InLi$_{5}$Se$_{4}$ [P2$_{1}$/m, #11] by r2SCAN → density 3.76 g/cm^3, E$_{compound}$ − E$_{competing}$ phases 37 meV per atom, cohesive energy (E$_{coh}$) 3.28 eV atom⁻¹
SnPbTe$_{2}$ [R$\bar{3}$m, #166], neutral tellurium vacancy defect, Te-rich by r2SCAN+rVV10 → formation energy 2.18 eV
Na$_{5}$CsTe$_{3}$ [Cmcm, #63] by HSE06 → calculated band gap 2.74 eV
TaTiGe(001) slab [P4/nmm, #129] by r2SCAN → workfunction 3.40 eV
PrIrAl4Si2 [P4/mmm], (101) surface by r2SCAN → surface formation energy 1.19 J/m2
La2O2(SO4) [C2/c] by PBEsol ΔSCF, scaled to measurement → est. first 4f-to-5d transition energy of Ce(III) in absorption 3.80 eV
MgZn2-type Tc$_{2}$Zr(11$\bar{2}$0) slab by r2SCAN → workfunction 4.17 eV
Al$_{2}$Ca$_{2}$O$_{5}$(010) slab [Ima2, #46] by the study of adsorption in HSE06+D4 (starting from r2SCAN's structures) → energy of adsorption of NH$_{3}$ from the D4-corrected HSE06 hybrid functional -1.84 eV
monazite-type CaSO4 [P21/c] by r2SCAN → self-trapped hole (STH) level above E$_{v}$ 2.41 eV, hole self-trapping energy 0.937 eV
Tb2FeCo2 [No. 71] by r2SCAN → G-modulus 24 GPa, Young's modulus (Y) 66 GPa
GeSb$_{2}$Te$_{4}$ [R$\bar{3}$m, #166] by HSE06+D3 → formation energy -0.12 eV atom⁻¹ [experimental value: formation enthalpy = -79.14 kJ/mol (layered tetradymite-like, 298 K, silver-saturated, extrapolated from 455-505 K, EMF of galvanic cells)]
TlBa3I7 [Cmcm] by r2SCAN+rVV10 → G-modulus 6 GPa, Young's modulus (Y) 15 GPa